Calculated properties

At the DFT (LDA) level, MgPbSSe [#160] (uniaxially strained by -1.2% along [0001]) shows a mean atomic volume of 22.3 Å^3/atom.

At the DFT (r2SCAN) level, Cd2MnNiZn4 [#123] shows a magnetic moment per atom of 0.44 Bohr magnetons per atom.

According to mTASK, O7PV3 [#160] (ferromagnetic alignment) has a calculated Eg of 1.03 eV.

At the DFT-PBEsol level, K2H2Te [C2/c] shows a bulk elastic modulus of 14 GPa.

According to MN12-SX, C4H8N2O4 [#12] (under an applied pressure of 8 GPa) has a calculated Eg of 4.68 eV.

According to DFT-PBEsol, Co3Cu [P-6m2] has a mean atomic volume of 10.6 Å^3/atom.

At the DFT-PBEsol level, Ga2In5PSb6 [#160] ((0001)-plane biaxial strain: +1%) shows an E_strain of 1.793 meV per atom and an average of the two in-plane principal stresses (tension taken as positive) of 0.926 GPa.

According to MACE-MPA-0 (machine-learned potential), BaMgO6TaY [#216] has a mean atomic volume of 13.1 Å^3/atom.

At the vdW-DF-cx level, Cl6InLu [#15] (remark: doubtful: it includes the strain energy of another functional's geometry) shows a heat of formation of -1.87 eV atom⁻¹.

At the DFT-PBEsol level, Ag2PbPd3 [#65] shows a ΘD (elastic) of 250.7 K.

According to DFT-PBEsol, MnAs [Pnma] has a mean atomic volume of 13.6 Å^3/atom.

At the DFT-PBEsol level, SrZrF6 (strontium hexafluorozirconate) [#148] shows a heat of formation of -3.86 eV atom⁻¹.

According to hybrid DFT (HSE06), Be2Zn2STe3 [Pmm2] (at 2 GPa) has a calculated Eg of 2.34 eV.

According to DFT-PBEsol, Al4Co5Fe [#123] has a unit cell dimension a of 2.821 Å, a lattice constant c of 14.11 Å, a crystallographic density Dx of 6.781 g/cc, a mean NN distance of 2.435 Å, a smallest first-neighbour distance of aluminum of 2.445 Å and a distance from Al to its farthest first-shell neighbor of 2.466 Å.

At the rev-vdW-DF2 level, CI2Sc2 [#164] shows a G_Hill of 25.78 GPa, a Young's modulus (Voigt–Reuss–Hill average) of 64.30 GPa, a C11 of 134.5 GPa, a C12 of 37.06 GPa, a C13 of 10.12 GPa and a C33 of 50.57 GPa.

According to GLLB-SC, YTaO4 (yttrium tantalate) [#115] (under an applied pressure of 5 GPa) has a calculated Eg^dir of 5.093 eV. Experiment gives YTaO4 (C2/c) at ambient pressure a band gap of 5.0 eV (transmittance).

According to DFT-PBEsol, Ag3HfRhTi [#99] has a density of states within about 0.2 eV of the Fermi energy of 0.584 states/eV per atom, a spin polarisation near the Fermi level of 23.09 % and a maximum local spin moment of 0.304 μ_B.

At the DFT (r2SCAN) level, MnPtS2 [#166] (remark: doubtful: it relaxed to a cell whose proportions differ from the given one's by over 8%) shows a magnetic moment per atom of 0.81 Bohr magnetons per atom.

According to r2SCAN+SOC, BeMnO2 [#122] (remark: not the ground state) has a magnetic moment per atom of 1.25 Bohr magnetons per atom.

At the DFT (r2SCAN) level, Ir5Mo [#65] shows a heat of formation of -0.22 eV atom⁻¹.

According to DFT-PBEsol, CdCu2O3 [#59] has a heat of formation of -0.72 eV atom⁻¹.

At the AM05 level, RbK4AuAs2 [R-3m] (remark: doubtful: it includes the strain energy of another functional's geometry) shows a heat of formation of -0.45 eV atom⁻¹.

At the DFT (r2SCAN) level, TaW5Mo4 [P4/mmm] (+3% biaxial strain in the (001) plane, other dimensions held) shows an E_strain of 55.71 meV per atom and an average of the two in-plane principal stresses (tension taken as positive) of 17.73 GPa.

At the PET-MAD-S 1.6 (machine-learned potential) level, C3In4 [#166] (uniaxially strained by +3% along [11-20]) shows an E_strain of 7.193 meV per atom and a stress along the uniaxial loading direction (positive for tension) of 4.464 GPa.

According to SevenNet-0 (machine-learned potential), Ge4La2LiNi [#38] (remark: without LO-TO splitting) has a maximum zone-center phonon frequency (no LO-TO splitting) of 473 1/cm.

At the SCAN+rVV10 level, Cl5Cs2Rh [#123] (remark: doubtful) shows a spin polarisation near the Fermi level of -35.09 %.

At the DFT (r2SCAN) level, AgF2 (silver(II) fluoride) [#64] (under biaxial strain of +1.5% in the (010) plane, other dimensions fixed) shows a density of states within about 0.2 eV of the Fermi energy of 0.518 states/eV per atom.

At the OFR2 level, O6Sr2TaZr [#148] shows a density of states within about 0.2 eV of the Fermi energy of 0.214 states/eV per atom.

At the hybrid DFT (HSE06) level, Co3Mo2Si [#194] shows a heat of formation of 0.08 eV atom⁻¹.

According to r2SCAN+D3(BJ), Se10Sn3Zr2 [#12] has a unit cell dimension a of 14.05 Å, a b of 3.805 Å, a lattice constant c of 14.71 Å, a crystallographic density Dx of 5.617 g/cc, a mean NN distance of 2.679 Å and a lattice angle β of the conventional cell of 92.46 deg.

According to hybrid DFT (HSE06), ordered Sr2Au3Al0.5Ga0.5 [#42] has a heat of formation of -0.65 eV atom⁻¹.

According to DFT (LDA), Co5Ir4Ni [#187] has a calculated Eg of 0.00 eV.